First-principles data

Formula  Space group  System  Theory  Remark  Calculated smallest direct gap [eV]  observed
rutile TiO2  P42/mnm  -  PW91  -  1.876  smallest direct gap 3.2 eV (rutile)
(11-20)-oriented wurtzite aluminum arsenide surface  P6_3mc, no. 186  6.0 Å slab  DFT (PBEsol)  -  1.311  bulk AlAs (F-43m): smallest direct gap 3.1 eV (0 K, at zone centre)
(0001)-oriented β-silicon nitride surface  P6_3/m, no. 176  4.4 Å slab  HSE06@PBE  -  2.829  bulk Si3N4 (c (cubic), Fd-3m): band gap 4.8 eV
(11-20)-oriented Al2 N1 P1 surface  P3m1, no. 156  6.9 Å slab  HSE06 hybrid DFT  -  2.403  -
(010)-oriented N3 Sc2 Y1 surface  C2/m, no. 12  4.9 Å slab  r2SCAN meta-GGA  doubtful: the gap is so narrow that the bands may be crossed or inverted  0.093  -
(110)-oriented tetragonal germanium dioxide surface  -  15.9 Å slab  DFT (PBE)  -  1.234  bulk GeO2 (rutile, P42/mnm): band gap 4.68 eV
tetragonal bismuth oxyiodide  -  2D slab, 2 layers thick  HSEsol  -  2.574  bulk BiOI (P4/nmm): smallest direct gap 1.94 eV (298 K, optical absorption)
scandium oxide (Sc2O3)  R-3c, no. 167  (0001) surface, 4.7 Å slab  DFT (PBEsol)  -  2.966  bulk Sc2O3 (Ia-3): band gap 6.3 eV
Hf2 S8 Sn1 Ti1  Cm, no. 8  2D slab, 2 layers thick  r2SCAN meta-GGA  -  1.040  -
ordered Sb2Se0.5Te2.5  P2/m, no. 10  2D slab, 2 layers thick  RPBE+D3  -  0.552  -
HfO2  Pca21  (100) surface, 10.6 Å film  HSE06@PBE  -  5.922  bulk HfO2 (monoclinic, P21/c): smallest direct gap 5.61 eV (powder, 300 K, diffuse reflectance)
Hf1 S1 Se1  C2/m, no. 12  2D slab, 5 layers thick  PBE+D3(BJ)  -  0.474  -